Calculated properties

crystal	space group	case	functional	mean atomic volume [Å^3/atom]	experiment
Ba₂CdSeO₆	Fm3̄m	-	DFT-HSE06	13.6	-
MgS	R3m	-	DFT (LDA)	21.9	MgS (Fm-3m): volume 17.61 Å³/atom (diffraction)
CaLaPd	I4mm	-	BLYP	30.9	-
ZnGa₂Te₄	P4̄2m	-	LAK	32.5	-
Ti₃Ru₂Zn	P4/mmm	-	PET-OMAD-S (machine-learned potential)	14.4	-
ordered Sn₁.₅Si₁.₅Pb	P3m1	-	optPBE-vdW	32.0	-
Zr₃NiO	Cmcm	+0.75% biaxial strain in the (010) plane	r²SCAN+rVV10	16.0	-
ordered In₀.₅GaAl₀.₅O₃	R3̄	+1.5% biaxial strain in the (0001) plane	r²SCAN+D3(BJ)-ATM	10.7	-
HfMo₂N₂	Immm	-	DFT-r2SCAN	12.0	-
NaSrBi	F4̄3m	-	TM	38.1	-
Sc₃Ru₂Cu	Cmmm	-	PET-OMat-S (machine-learned potential)	16.7	-
Al3BN2P2	P-4m2	at 12 GPa	DFT-r2SCAN	12.0	-